Simulation summary

Within DFT (PBEsol), a film, in (010) orientation, of CdHgZnTe3 (approximately 9 Å in thickness, {100}-oriented in the parent tetragonal frame, selenium in place of the outermost tellurium) is found to have a calculated band gap of 0.85 eV.

Within HSE03, a (111) slab of cuprite (Cu2O) (7.3 Å slab) (remark: doubtful: the step to a band edge, which was taken from another method's bands, may not hold here) is found to have a calculated band gap of 1.66 eV. Experimentally, bulk Cu2O (cuprite, Pn-3m) has a band gap of 2.1 eV.

Within DFT (PBE), the (001) surface of HAlO2 [Pa-3] (9.5 Å film) is found to have a calculated band gap of 4.29 eV.

AlAs was studied in PBE0, where its calculated band gap equals 2.81 eV. When AlAs (F-43m) is measured, the band gap is 2.15 eV (300 K).

Zr4NbC3N2 [Imm2] was studied in DFT (PBEsol), where its calculated band gap equals 0.00 eV.

The (001) surface of FeTi2S4 [C2/m] (5.1 Å film) was studied in AM05 (remark: doubtful), where its calculated band gap equals 0.00 eV.

Within HSE06@PBE, Ba2BiTaO6 [C2/m] is found to have a calculated band gap of 3.64 eV. When Ba2BiTaO6 (R-3) is measured, the band gap is 3.2 eV (film, 40 nm, optical absorption).

Mn2FeSn [Ama2, #40] was studied in DFT (PBE), where its calculated band gap equals 0.00 eV.

zircon-type BNbO4 was studied in PBE0@PBE, where its calculated band gap equals 5.56 eV.

Sn2Si2SO7 [Cm, #8] was studied in HSE06@PBE, where its calculated band gap equals 2.29 eV.

Within vdW-DF, ordered WReS2Te0.5Se1.5 [Pm, #6] is found to have a calculated band gap of 0.00 eV.

Within PBE0@PBE, a (10-10) slab of hexagonal ZnTe [P63mc, #186] (11.3 Å slab) is found to have a calculated band gap of 3.09 eV. Experimentally, ZnTe (P63mc) has a band gap of 2.3 eV (nanostructure, micro-photoluminescence of single nanowires at room temperature).

A (010) slab of GeSi2 [Imm2, #44] (hydrogen-terminated film, 11.7 Å thick) was studied in HSE06@PBE, where its calculated band gap equals 1.55 eV.

Within GFN1-xTB (tight binding), Zr4CuAuSe8 [F-43m, #216] is found to have a calculated band gap of 0.00 eV.

ordered Ba0.5Ca0.5TiO3 [P4/mmm, #123] was studied in PBEsol0, where its calculated band gap equals 3.96 eV.

GaAl4P5 [I-4] was studied in DFT (PBE), where its calculated band gap equals 1.65 eV.

Within DFT (PBE), MgAl4 [P-1, #2] is found to have a calculated band gap of 0.00 eV.

Within HSE06@PBE, a (100) slab of Li2GeO3 [Cmc21, #36] (14.4 Å slab) is found to have a calculated band gap of 5.57 eV. As measured, bulk Li2GeO3 (Cmc21) has an optical gap of 6.0 eV.

ordered Cd0.25Mg0.75Se0.25Te0.5S0.25 [Pmm2, #25] was studied in HSE06@PBE, where its calculated band gap equals 2.27 eV.

Within DFT-LDA, a two-dimensional crystal of CuClBr [Cm, #8] (number of layers: 2) is found to have a calculated band gap of 0.00 eV.

1T-SnSe2 [P-3m1] was studied in PBE+D3, where its calculated band gap equals 0.39 eV. As measured, it has a band gap of 1.02 eV.

ordered Hf0.5Zr0.5O2 [Pc, #7] was studied in HSE06 hybrid DFT, where its calculated band gap equals 5.64 eV.

A (10-10) slab of RuCu2Al6 [P-3m1, #164] (14.1 Å slab) was studied in RPBE, where its calculated band gap equals 0.00 eV.

Within DFT-LDA, TiCu6Ni [Pmm2, #25] is found to have a calculated band gap of 0.00 eV.